{"formula": "Li4H3O3Br", "sg": "P21/m", "xc": "MACE-MPA-0 (machine-learned potential)", "formation enthalpy [eV atom⁻¹]": -1.70}
{"formula": "Al₃GaH₁₂", "sg": "R3̄m, rhombohedral", "xc": "SevenNet-0 (machine-learned potential)", "formation enthalpy [eV atom⁻¹]": 0.00}
{"formula": "Zr6CN5", "sg": "P-3m1", "xc": "GGA-PBEsol", "remark": "doubtful: it includes the strain energy of another functional's geometry", "formation enthalpy [eV atom⁻¹]": -1.80}
{"formula": "MoSiY", "sg": "P4/nmm, tetragonal", "xc": "GGA-PBEsol", "formation enthalpy [eV atom⁻¹]": -0.58}
{"formula": "monoclinic CuF2", "sg": "P21/c", "measured": "formation enthalpy = -126.9 kcal/mol, or -1.834 eV/atom (298 K)", "xc": "SCAN", "remark": "not the ground state; doubtful: it includes the strain energy of another functional's geometry", "formation enthalpy [eV atom⁻¹]": -1.80}
{"formula": "AlLa₂Ni₉", "sg": "Cmmm, orthorhombic", "measured": "LaNi4.5Al0.5 (alloy, P6/mmm): formation enthalpy = -191.8 kJ/mol, or -0.3313 eV/atom (298.15 K, solution calorimetry in HCl)", "xc": "GGA-PBE", "formation enthalpy [eV atom⁻¹]": -0.38}
{"formula": "CsCl-type InPd", "measured": "formation enthalpy = -122.8 kJ/mol, or -0.6364 eV/atom (powder, 320 K, liquid-tin solution calorimetry)", "xc": "GGA-PBEsol", "formation enthalpy [eV atom⁻¹]": -0.52}
{"formula": "Cu₂GaInO₄", "sg": "P3̄m1, trigonal", "xc": "SevenNet-0 (machine-learned potential)", "formation enthalpy [eV atom⁻¹]": -1.22}
{"formula": "Mo2ReS5Se", "sg": "P3m1", "xc": "PBE+D3(BJ)", "formation enthalpy [eV atom⁻¹]": -0.75}
{"formula": "MgO₆Sn₅", "sg": "P4mm, tetragonal", "xc": "rev-vdW-DF2", "formation enthalpy [eV atom⁻¹]": -1.61}
{"formula": "Al₂GaLuO₆", "sg": "R3, rhombohedral", "xc": "r²SCAN", "formation enthalpy [eV atom⁻¹]": -3.05}
{"formula": "P₂SZr₂", "sg": "P6₃/mmc, hexagonal", "xc": "GGA-PBEsol", "formation enthalpy [eV atom⁻¹]": -0.87}
{"formula": "B32 LiZn", "xc": "DFT-LDA", "formation enthalpy [eV atom⁻¹]": -0.20}
{"formula": "Ga₉GdHo₂Ni₂", "sg": "Immm, orthorhombic", "xc": "PBE+U", "formation enthalpy [eV atom⁻¹]": -0.56}
{"formula": "HfSe₈Ti₃", "sg": "P4̄3m, cubic", "xc": "PET-OMAD-S (machine-learned potential)", "formation enthalpy [eV atom⁻¹]": -0.82}
{"formula": "Co₆Fe₂NiSi₃", "sg": "I4/mmm, tetragonal", "xc": "vdW-DF-cx", "remark": "doubtful: it includes the strain energy of another functional's geometry", "formation enthalpy [eV atom⁻¹]": -0.35}
{"formula": "GaIn₃P₄", "sg": "R3m, rhombohedral", "xc": "WC", "remark": "doubtful: it includes the strain energy of another functional's geometry", "formation enthalpy [eV atom⁻¹]": -0.22}
{"formula": "HfSi₄Ta", "sg": "Pmma, orthorhombic", "xc": "SevenNet-0 (machine-learned potential)", "formation enthalpy [eV atom⁻¹]": -0.51}
{"formula": "LiCo4PBi2", "sg": "P4/mmm", "xc": "GGA-PBEsol", "formation enthalpy [eV atom⁻¹]": -0.10}
{"formula": "CdI2-type MgBr2", "sg": "P-3m1", "measured": "formation enthalpy = -524.2 kJ/mol (powder, 298 K, solution calorimetry)", "xc": "DFT-LDA", "formation enthalpy [eV atom⁻¹]": -1.89}
{"formula": "Cr₅W₃", "sg": "Cmm2, orthorhombic", "xc": "GGA-PBEsol", "formation enthalpy [eV atom⁻¹]": 0.13}
{"formula": "MgO", "sg": "Fm-3m", "measured": "formation enthalpy = -601.6 kJ/mol", "xc": "GGA-PBEsol", "formation enthalpy [eV atom⁻¹]": -2.77}
{"formula": "WMo2ReS8", "sg": "P3m1", "xc": "optB88-vdW", "remark": "doubtful: it includes the strain energy of another functional's geometry", "formation enthalpy [eV atom⁻¹]": -0.94}
{"formula": "FeNi₂Pt", "sg": "Pmm2, orthorhombic", "xc": "SevenNet-0 (machine-learned potential)", "formation enthalpy [eV atom⁻¹]": -0.06}